rock-salt zinc monoxide
functional: rigid-ion Morse (force field)
volume per atom: 9.1 Å3/atom
lab value: ZnO (P63mc): volume = 11.90 Å³/atom (293 K, diffraction)

ordered CdS0.5Se0.5 in R3m, No. 160, (0001) in-plane biaxial strain of +1%
functional: SevenNet-0+D3(BJ) (machine-learned potential)
volume per atom: 27.2 Å3/atom